* 1T-cobalt ditelluride, 2D sheet, 3 layers: PBE+D2 cleavage energy Ecl 0.8 J/m^2
* CdZn3O4 (P3m1), (11-20) surface plane, 6.6 Å film: PBE+D3(BJ) electron affinity χ 4.8 eV
* Fe2GaN3 (Imm2), (010) surface plane, 14.2 Å film: DFT-PBE (remark: doubtful) near-Fermi-level density of states (DOS, window half-width ≈ 0.2 eV) 0.575 states/eV per atom
* Li3Ag3Sn2 (Pmm2), V(Sn)^0 defect (site 1 of 2), under -1% of biaxial strain in the (001) plane (on the ordered crystal's own axes), 32-atom cell, from the pure elements: DFT-PBEsol defect formation energy 1.5 eV
* Hf3S4Se2 (C2/m), 2D sheet, 1 layer: HSE06@PBE calculated minimum direct band gap 1.908 eV
* HfMoN2 (P-6m2), (11-20) surface plane, 5.9 Å film: DFT-PBEsol average distance from each atom to its closest neighbor 2.075 Å, vertical distance between the film's topmost and bottommost nuclei 4.521 Å, separation of the closest pair of atoms 1.999 Å
* AlPO4 (aluminum phosphate) (P2_1), (001) surface plane, 9.0 Å film: DFT-PBE electron affinity χ 4.1 eV
* MgZnSe2 (R-3m): PBE0@PBE calculated width of the largest electronic gap close to EF 1.840 eV, calculated HOMO-LUMO energy gap ΔEHL 1.840 eV
* corundum-type In2O3 (R-3c), (0001) surface, 9.7 Å film: DFT-PBEsol electron affinity χ 5.2 eV; vs observed: In2O3 (Ia-3): electron affinity 4.5 eV
* NbSSe (R3m), 2D sheet, 1 layer: PBE+D3(BJ) cleavage energy Ecl 0.6 J/m^2
* Ta2O5 (Cmmm), (010) surface, 6.5 Å film: HSE03 calculated bandgap energy 3.2 eV; vs observed: bulk Ta2O5 (phase not stated): band gap 4.0 eV (approximate)
* Cd2In2AlGaO8 (R3m): MACE-MPA-0 (machine-learned potential) (remark: doubtful: the cell and its end members may not have kept one structure) CdInAlO4–CdInGaO4 mixing energy (R3m endmembers as reference) 1.588 meV/atom
* LiGaS2 (lithium thiogallate) (P3m1), Li(Ga)^0 defect, 36-atom cell: DFT-PBEsol (remark: doubtful: the moment doesn't fit the electron count, so bands are partly filled on this k-mesh) net magnetic moment of the simulation cell (spin only) 0.502 μB, max. atomic spin moment ms 0.190 μB
* KIn3 (Fm-3m): RPBE E_form 0.0 eV atom⁻¹
* ZnSiN2 (R3m), neutral Si vacancy, 28-atom cell: PBE+D3(BJ) (remark: doubtful: the moment doesn't fit the electron count, so bands are partly filled on this k-mesh) net magnetic moment of the simulation cell (spin only) 1.184 μB, max. atomic spin moment ms 0.664 μB
* CrMoN2 (P3m1): DFT-PBE near-Fermi-level density of states (DOS, window half-width ≈ 0.4 eV) 0.552 states/eV per atom
* CoC2N2S2 (C2/m), 2D sheet, 2 layers: rVV10 WF 4.9 eV
* CuAu-I-type PtMn: DFT-PBEsol calculated bandgap energy 0.0 eV; vs observed: band gap 0 eV (metallic, no gap)
* Mg6ZnCd3O10 (Pm): DFT-PBE E_form -2.0 eV atom⁻¹
* WTaSe3Te (P3m1), Sb(W) defect, 1 in 4: DFT-r2SCAN near-Fermi-level density of states (DOS, window half-width ≈ 0.4 eV) 0.541 states/eV per atom
* HfTiO4 (I-4m2), (100) surface, 3.9 Å film: PET-OMAD-S (machine-learned potential) surface energy 0.7 J/m^2
* Fe2Ni, (10-10)-oriented film, about 10 Å thick ({211} on the underlying cubic axes): DFT (LDA) magnetization M 2.0 μB per atom
* Ge5STe4 (Cm), (010) surface plane, 4.1 Å film: DFT (LDA) valence band maximum below the vacuum level 4.7 eV
* V3Al (Pm-3n), Pb(Al) defect, 1 in 8: SevenNet-l3i5 (machine-learned potential) substitutional energy 1.0 eV
* B1 scandium antimonide, (001) surface plane, 14.7 Å film: DFT-PBEsol (remark: doubtful: it includes the strain energy of another functional's geometry) surface energy 0.7 J/m^2
* Fe2PtPd (I4/mmm): PET-OMat-S (machine-learned potential) cell volume per atom 13 Å3/atom
* CaBeTiPb2 (P4/nmm), (100) surface plane, 4.5 Å film: DFT-r2SCAN WF 3.8 eV
* Bi2Sb2SeTe5, Te(Bi)^0 defect in a sheet, 20-atom cell: DFT-HSE06 calculated HOMO-LUMO energy gap ΔEHL 0.000 eV
* Sb (antimony), (0001)-oriented film, about 7 Å thick, with Bi for the outermost Sb: DFT-PBEsol average distance from each atom to its closest neighbor 2.967 Å, distance between the outermost atomic planes 5.357 Å, minimum distance d_min from a substitution site to any atom in the rest of the slab 2.967 Å
* α-aluminum, Zn(Al) defect, 1 in 27: DFT-r2SCAN near-Fermi-level density of states (DOS, window half-width ≈ 0.4 eV) 0.337 states/eV per atom
* AsI3 (arsenic triiodide) (R-3): HSE06@PBE calculated bandgap energy 2.7 eV; vs observed: band gap 2.54 eV (single crystal, linear extrapolation to 0 K)
* Ge3C (P6_3mc), (11-20) surface plane, 3.7 Å film: DFT-PBEsol (remark: doubtful: it includes the strain energy of another functional's geometry) surface energy 0.5 J/m^2